First-principles data

We ran PBEsol on SiGe (P63/mmc) and found that its calculated direct band gap is 0.622 eV.

When a sheet of Ge2SSe is calculated with PBE (remark: without LO-TO splitting), the highest phonon wavenumber at q = 0 (without LO–TO splitting) is 302 cm-1.

When Ag3Cu3Sn2 (Pm) is calculated with PBE (remark: doubtful: it includes the strain energy of another functional's geometry), the heat of formation is 0.1 eV/atom.

We ran PBE on the Pt-Ni compound PtNi$_3$ (Cmmm) and found that its atomic volume is 12 Å³/atom.

When Te2MoO9 (P4/mmm) (at 7.5 GPa) is calculated with PBEsol, the D(E) averaged from about 0.4 eV below to about 0.4 eV above E$_F$ is 0.158 states/eV per atom.

When WMo$_3$Se$_4$Te$_4$ (P3m1) is calculated with PBE+D3(BJ), the lattice constant a is 3.380 Å, the c-axis lattice parameter is 26.42 Å, the density is 8.246 g/cm³ and the average nearest-neighbour interatomic distance is 2.609 Å.

In the lab, unstrained GaP (F-43m) shows a volume of 20.24 Å³/atom (diffraction). We ran LDA on GaP (R-3m) (-1.6% biaxial strain in the (10-10) plane) and found that its atomic volume is 20 Å³/atom.

When the Ti-Mo-Fe compound Ti$_2$MoFe (P2/m) is calculated with PBEsol, the net magnetization is 0.0 μ_B/atom.

When the scandium barium niobium oxide ScBa$_2$NbO$_6$ (P4/mmm) ((001) plane strained biaxially by -1.6%) is calculated with MACE-MPA-0 (machine-learned potential), the E(ε) − E(0) is 7.518 meV per atom and the mean in-plane normal stress in the tension-positive convention is -5.337 GPa.

When AuZr2 (I4/mmm) is calculated with PBE (remark: without LO-TO splitting), the highest phonon wavenumber at q = 0 (without LO–TO splitting) is 210 cm-1.

When a sheet of VSnS2Se2 is calculated with PBEsol, the D(E) averaged from about 0.2 eV below to about 0.2 eV above E$_F$ is 0.447 states/eV per atom.

We ran LDA on gallium tantalate (Cmc2$_1$) and found that its average electron effective mass is 0.66 m0.

When MgGa$_2$GeN$_4$ (Pmm2) ((001) plane strained biaxially by -1%) is calculated with PBEsol, the lowest q = 0 optical phonon frequency ν$_{opt}$ (minus sign if imaginary) is 133.9 cm-1.

We ran PBE+U on the silver iron oxide Ag$_5$FeO$_4$ (Aea2) and found that its net magnetization is 0.0 μ_B/atom.

We ran vdW-DF-cx on Ca3SiSe (P3m1) and found that its heat of formation is -0.9 eV/atom.

We ran PBEsol on ordered PtGe$_{0.4}$Si$_{0.6}$ (C2/m) (using the Co$_5$Ge$_2$Si$_3$ cell parameters) and found that its average nearest-neighbour interatomic distance is 2.383 Å and its average distance from the Pt site to its first coordination shell is 2.561 Å.